DFT results

KTlBiF6 [Pmmm] by DFT (r2SCAN) -> bulk modulus K 65 GPa
Nb-Fe-Co compound Nb₂FeCo [P2, monoclinic] by DFT (r2SCAN) (remark: the magnetic order is undecided) -> total magnetic moment per atom 1.17 μ_B/atom
iron arsenide (FeAs) [P6₃/mmc, hexagonal] by DFT (r2SCAN) -> E_form -0.06 eV/atom [experiment: FeAs (westerveldite, Pnma): formation enthalpy -0.2255 eV/atom (298.15 K)]
Zr-Co-Pd-Sn compound Zr₃Co₂Pd₂Sn₃ [I4̄m2, tetragonal], (101) surface plane by DFT (r2SCAN) -> surface formation energy 1.74 J/m²
rubidium neodymium tantalum oxide (RbNdTa₂O₆) [R3̄m, rhombohedral] by DFT (r2SCAN) -> E_form -2.74 eV/atom
strontium titanium oxide (SrTiO₂) [P4mm, tetragonal] by r²SCAN+U -> mass per unit volume 4.67 g/cm3, decomposition energy (negative if stable) 110 meV/atom, DOS(EF) 0.27 per eV per atom
RaCN₂ [I4/mcm, tetragonal] by DFT (r2SCAN) -> G 25 GPa, Young's modulus (Y) 66 GPa
cobalt molybdenum fluoride (CoMoF₇) [P2₁/c, monoclinic] by r²SCAN+U+rVV10 -> mass per unit volume 3.95 g/cm3, decomposition energy (negative if stable) 32 meV/atom
copper magnesium oxide (Cu₂MgO₄) [Fd3̄m, cubic], bands: r2scan by DFT (r2SCAN) -> frontier d-band width W 1.36 eV, largest transfer integral within the frontier d-band manifold 0.110 eV, on-site energy spread within the frontier d manifold 0.00 eV
rubidium vanadium sulfide (Rb₃VS₄) [I4̄3m, cubic] by r²SCAN+rVV10 -> mass per unit volume 2.97 g/cm3, decomposition energy (negative if stable) 73 meV/atom, cohesive energy per atom 3.80 eV/atom
P3N5 [P21/c] by DFT (r2SCAN) -> V/N 10.6 Å^3/atom [experiment: P3N5 (Imm2): volume 9.25 Å³/atom (diffraction)]
rubidium mercury phosphide (Rb₂HgP) [R3̄m, rhombohedral] by r²SCAN+rVV10 -> E_form -0.40 eV/atom